With r2SCAN, we obtain for Cr1 Pt9 Ti2 (P4/mmm, #123) (-3% equibiaxial strain in (110), other strain components zero) a total magnetic moment per atom of 0.29 Bohr magnetons per atom.
With r2SCAN, we obtain for WIrCoCu (F-43m) (at 4 GPa) a total magnetic moment per atom of 0.30 Bohr magnetons per atom.
Calculations on Co1 Ge1 Mn1 (P63/mmc, #194) with WC yield a total magnetic moment per atom of 0.96 Bohr magnetons per atom. In the lab, Co1 Ge1 Mn1 (P63/mmc) shows a saturation moment per atom of 0.9267 μB (hexagonal Ni2In-type, literature measurement).
With r2SCAN, we obtain for Ba2 Cu1 O6 Os1 (I4/m, #87) a total magnetic moment per atom of 0.15 Bohr magnetons per atom.
Calculations on Ge2 Mn3 Zn1 (P6/mmm, #191) (using the Mn3SnGe2 cell parameters) with r2SCAN yield a total magnetic moment per atom of 1.40 Bohr magnetons per atom.
With PBEsol, we obtain for MnRhPt6 (I4/mmm) a total magnetic moment per atom of 0.00 Bohr magnetons per atom.
Calculations on CoRhF6 (R-3) with LDA+U yield a total magnetic moment per atom of 0.49 Bohr magnetons per atom.
With mBEEF, we obtain for C1 Cu1 Mn2 (R-3m, #166) a total magnetic moment per atom of 1.39 Bohr magnetons per atom.
Calculations on Co9 Ga2 Zn1 (P4/mmm, #123) with PBEsol yield a total magnetic moment per atom of 1.05 Bohr magnetons per atom.
Calculations on Al2 Cr1 Fe5 (I4/mmm, #139) (+2.4% strain along [001], no Poisson relaxation) with LDA yield a total magnetic moment per atom of 0.45 Bohr magnetons per atom.
With r2SCAN, we obtain for Co6PtNi (C2/m) a total magnetic moment per atom of 1.53 Bohr magnetons per atom.
Calculations on CoPd4Ni2Cu (P4mm) with PBEsol yield a total magnetic moment per atom of 0.58 Bohr magnetons per atom.